## cubic LiNbRuGe [F-43m, No. 216]
GAM results
remark: without LO-TO splitting
highest-frequency Γ mode without LO–TO splitting: 504 cm-1

## TiS2, sheet
r2SCAN results
remark: without LO-TO splitting
highest-frequency Γ mode without LO–TO splitting: 395 cm-1

## orthorhombic PtFeCo₆ [Cmmm, No. 65]
PBEsol results
remark: without LO-TO splitting
highest-frequency Γ mode without LO–TO splitting: 276 cm-1

## Nb3GeO6 [P6322]
MACE-MPA-0 (machine-learned potential) results
remark: without LO-TO splitting
highest-frequency Γ mode without LO–TO splitting: 594 cm-1

## TaMo3O8 [R-3]
SevenNet-0 (machine-learned potential) results
remark: without LO-TO splitting
highest-frequency Γ mode without LO–TO splitting: 639 cm-1

## MnZrF6 [R-3]
PBEsol+U results
remark: doubtful: it relaxed to a cell whose proportions differ from the given one's by over 8%; without LO-TO splitting
highest-frequency Γ mode without LO–TO splitting: 608 cm-1

## tetragonal K₂CdGeTe₄ [I-42m, No. 121]
MACE-MPA-0 (machine-learned potential) results
remark: without LO-TO splitting
highest-frequency Γ mode without LO–TO splitting: 194 cm-1

## hexagonal CuCNS [P6₃mc, No. 186], -0.8% uniaxial strain along [1-100]
PBEsol results
remark: without LO-TO splitting
highest-frequency Γ mode without LO–TO splitting: 2197 cm-1
measured: unstrained CuCNS (3-layer polytype, R3m): highest zone-centre phonon = 2173 cm⁻¹ (powder, Raman)

## cubic TiAgCuAl [F-43m, No. 216]
PET-OMat-S (machine-learned potential) results
remark: without LO-TO splitting
highest-frequency Γ mode without LO–TO splitting: 247 cm-1

## tetragonal IrCoSi [P4/nmm, No. 129]
MACE-MPA-0 (machine-learned potential) results
remark: without LO-TO splitting
highest-frequency Γ mode without LO–TO splitting: 368 cm-1

## hexagonal close-packed Ni
PET-OMat-S (machine-learned potential) results
remark: without LO-TO splitting
highest-frequency Γ mode without LO–TO splitting: 292 cm-1

## rhombohedral COTe [R3m, No. 160], +2% uniaxial strain along [11-20]
optB88-vdW results
remark: doubtful: the differences between the cells may be largely numerical noise or rounding; without LO-TO splitting
highest-frequency Γ mode without LO–TO splitting: 1863 cm-1

## monoclinic C₁₆H₆S₆ [C2/c, No. 15], at 1.5 GPa
r2SCAN+D3(BJ) results
remark: without LO-TO splitting
highest-frequency Γ mode without LO–TO splitting: 3258 cm-1

## triclinic C₁₆H₁₅ [P-1, No. 2], at 1.5 GPa
rVV10 results
remark: without LO-TO splitting
highest-frequency Γ mode without LO–TO splitting: 3129 cm-1

## tetragonal Ti₂CrIr₂NiIn₂ [P-4m2, No. 115]
r2SCAN results
remark: doubtful; without LO-TO splitting
highest-frequency Γ mode without LO–TO splitting: 261 cm-1

## orthorhombic BeAg₂PbTe₄ [Ama2, No. 40]
PET-MAD-S 1.6 (machine-learned potential) results
remark: without LO-TO splitting
highest-frequency Γ mode without LO–TO splitting: 422 cm-1

## hexagonal BaAu₃Ni₂ [P6/mmm, No. 191]
PET-OMat-S (machine-learned potential) results
remark: without LO-TO splitting
highest-frequency Γ mode without LO–TO splitting: 220 cm-1

## tetragonal RbLiCdSe₂ [I-4m2, No. 119]
LDA results
remark: without LO-TO splitting
highest-frequency Γ mode without LO–TO splitting: 346 cm-1

## tetragonal VNbMoMn [P4₂/mmc, No. 131]
SevenNet-l3i5 (machine-learned potential) results
remark: without LO-TO splitting
highest-frequency Γ mode without LO–TO splitting: 241 cm-1

## tetragonal Li₂LaYS₄ [I-4m2, No. 119]
MACE-MPA-0 (machine-learned potential) results
remark: without LO-TO splitting
highest-frequency Γ mode without LO–TO splitting: 267 cm-1

## orthorhombic RuPt₄NiAl₄ [Amm2, No. 38]
PBEsol results
remark: without LO-TO splitting
highest-frequency Γ mode without LO–TO splitting: 367 cm-1

## ScGa3Al2N6 [C222]
PET-OMAD-S (machine-learned potential) results
remark: without LO-TO splitting
highest-frequency Γ mode without LO–TO splitting: 713 cm-1

## NbB4 [Immm]
PET-OMat-S (machine-learned potential) results
remark: without LO-TO splitting
highest-frequency Γ mode without LO–TO splitting: 779 cm-1

## orthorhombic Pt₂CuZn [Pmmm, No. 47]
PBEsol results
remark: without LO-TO splitting
highest-frequency Γ mode without LO–TO splitting: 226 cm-1

## tetragonal Sc₅PdIn₄ [P4/mmm, No. 123]
PET-OMAD-S (machine-learned potential) results
remark: without LO-TO splitting
highest-frequency Γ mode without LO–TO splitting: 230 cm-1

## tetragonal Fe₅Pt₂PdNi₂ [P4/mmm, No. 123]
MACE-MPA-0 (machine-learned potential) results
remark: without LO-TO splitting
highest-frequency Γ mode without LO–TO splitting: 240 cm-1

## Mg4RhCd2Ag [R-3m]
SevenNet-0 (machine-learned potential) results
remark: without LO-TO splitting
highest-frequency Γ mode without LO–TO splitting: 231 cm-1

## delafossite CuInO2 [R-3m], -1.5% uniaxial strain along [1-100]
PBEsol results
remark: without LO-TO splitting
highest-frequency Γ mode without LO–TO splitting: 658 cm-1
measured: unstrained CuInO2 (3-layer polytype, R-3m): highest zone-centre phonon = 678 cm⁻¹ (powder, Raman)

## tetragonal La₂Ru₃CoPb₄ [P-4m2, No. 115]
PET-OMat-S (machine-learned potential) results
remark: without LO-TO splitting
highest-frequency Γ mode without LO–TO splitting: 215 cm-1

## trigonal RbGaBiH [P3m1, No. 156]
MACE-MPA-0 (machine-learned potential) results
remark: without LO-TO splitting
highest-frequency Γ mode without LO–TO splitting: 1458 cm-1

## 3C-SiC [F-43m]
PBEsol results
remark: without LO-TO splitting
highest-frequency Γ mode without LO–TO splitting: 789 cm-1
measured: highest zone-centre phonon = 797.5 cm⁻¹ (3C (zinc blende), 292 K, FTIR reflectance)

## tetragonal Ir₂NiSn [P4/mmm, No. 123]
AM05 results
remark: without LO-TO splitting
highest-frequency Γ mode without LO–TO splitting: 227 cm-1